Simulation summary

Ti<sub>6</sub>TaSiC<sub>4</sub> (P-6m2), substitutional Sc impurity at the Ta site, 1 in every 4 substituted by DFT-r2SCAN => substitution energy -0.09 eV
Mn<sub>6</sub>Fe<sub>3</sub>CoGe<sub>6</sub> (P312) by DFT-r2SCAN => density of states within about 0.4 eV of the Fermi level 0.516 states/eV per atom, spin polarisation near the Fermi level -39.06 %, largest spin moment on one atom 3.380 μB
Nb, Pd at a substitutional site, 1 in every 32 substituted by optPBE-vdW => density of states within about 0.4 eV of the Fermi level 1.361 states/eV per atom
InGaO<sub>3</sub> II, substitutional P impurity at the Ga site, 1 in every 6 substituted by DFT-HSE06 => substitution energy 3.82 eV
YPt<sub>2</sub>In (P2<sub>1</sub>/m), (010) face, 8.7 Å slab by DFT-HSE06 (remark: doubtful: it includes the strain energy of another functional's geometry) => surface energy 1.35 J/m2
Li<sub>2</sub>ZrO<sub>3</sub> (Cmmm), (100) face, 10.5 Å slab by DFT-HSE06 => calculated smallest direct gap 4.317 eV [observed: bulk Li2ZrO3 (C2/c): smallest direct gap 5.5 eV (powder, UV-vis diffuse reflectance)]
CsBeF<sub>3</sub> (P2<sub>1</sub>2<sub>1</sub>2<sub>1</sub>) by DFT-HSE06 => calculated smallest direct gap 9.005 eV
CaPd<sub>2</sub>Sn (Pna2<sub>1</sub>), (100) face, 7.5 Å slab by DFT (LDA) => work function 3.24 eV